First-principles data

formula, space group, case, method, remark, result, experimental value
niobium digermanide, "I4/mmm, tetragonal", -, MACE-MPA-0 (machine-learned potential), without LO-TO splitting, highest optical phonon frequency at Γ 207 cm⁻¹, -
Ba2Pd3Ga, "Pmm2, orthorhombic", -, BEEF-vdW, -, DOS within ~0.2 eV of E_F 0.478 states/eV per atom, -
Cd3Zn2STe4, "Imm2, orthorhombic", -, rMS-RPBEl, doubtful: it includes the strain energy of another functional's geometry, formation energy per atom -0.45 eV per atom, -
Cd2ZnSeTeS, "Cc, monoclinic", -, GGA-PBEsol, -, formation energy per atom -0.55 eV per atom, -
Li2HgSnSeTe3, "Cm, monoclinic", -, HSE, -, formation energy per atom -0.64 eV per atom, -
Pd3In, "Pm-3m, cubic", -, r²SCAN+SOC, -, DOS within ~0.2 eV of E_F 0.719 states/eV per atom; average v_F 3.848 10⁵ m/s, -
ordered MgTe0.5Se0.5, "P4/nmm, tetragonal", periodic 2/2 multilayer, WC, -, hole conductivity effective mass (directional harmonic mean) 0.490 m₀, -
scheelite-type zirconium germanate, -, under 15 GPa, rigid-ion Morse (force field), without LO-TO splitting, highest optical phonon frequency at Γ 962 cm⁻¹, "ZrGeO4 (I41/a) at ambient pressure: highest zone-centre phonon = 802 cm⁻¹ (powder, Raman spectroscopy)"
Ag2CdGeTe4, "I-42m, tetragonal", -, MACE-MPA-0 (machine-learned potential), -, formation energy per atom -0.21 eV per atom, -
CsLaSeTe, "R3m, rhombohedral", -, GGA-PBEsol, -, calculated bandgap 1.62 eV, -
Ca4Cd2SbAsBi2, Cm, on the lattice of Ca4Zn2SbAsBi2, GGA-PBEsol, without LO-TO splitting, highest optical phonon frequency at Γ 247 cm⁻¹, -
HgZn3SeTe3, Pmm2, +2.25% shear strain between [100] and [010], Stillinger-Weber (force field), -, E(ε) − E(0) 0.741 meV per atom; σ_shear 0.376 GPa, -
half-Heusler TiNiSi, -, -, rSCAN, -, calculated bandgap 0.88 eV, -
ordered AlP0.75As0.25, "R3m, rhombohedral", -0.5% equibiaxial strain in (0001), r²SCAN, -, atomic volume 20.9 Å^3/atom, -
Al2BAs3, "I-4m2, tetragonal", +0.75% equibiaxial strain in (001), PET-OMAD-S+D3(BJ) (machine-learned potential), -, atomic volume 19.3 Å^3/atom, -
Cd5SnS4Te2, "P3m1, trigonal", -, r²SCAN, -, calculated bandgap 0.52 eV, -
Mo2P3, "P-6m2, hexagonal", "(0001) in-plane biaxial strain of +2.25%, no out-of-plane cell relaxation", PET-MAD-S 1.6 (machine-learned potential), without LO-TO splitting, highest optical phonon frequency at Γ 524 cm⁻¹, -
Cd2Mg2S3Se, "R3m, rhombohedral", -, GGA-PBEsol, -, static ε_r 8.2, -
ordered Ta0.5Nb0.5P, "Pmm2, orthorhombic", -, HSE, -, frequency of the lowest Γ-point optical mode (negative values denote imaginary frequencies) 84.52 cm⁻¹, -
Ni4SnSiO8, F-43m, -, rigid-ion Morse (force field), -, atomic volume 10.5 Å^3/atom, -
Mn2CoGa, "F-43m, cubic", +2.4% equibiaxial strain in (111), r²SCAN, -, atomic volume 13.3 Å^3/atom, -
ScTiFe4, "F-43m, cubic", -, r²SCAN+rVV10, doubtful, DOS within ~0.2 eV of E_F 0.392 states/eV per atom; spin polarization near the Fermi level -15.77 %; maximum local spin moment 2.517 μ_B, -
ScAgCd2, "Fm-3m, cubic", -0.8% equibiaxial strain in (111), GGA-PBEsol, without LO-TO splitting, highest optical phonon frequency at Γ 220 cm⁻¹, -
AuAlS2, P63/mmc, -, PBEsol+D3(BJ), -, elastic modulus C13 59.16 GPa; elastic modulus C33 382.5 GPa; elastic modulus C44 9.75 GPa; Poisson's ratio ν_H in the Hill approximation 0.351, -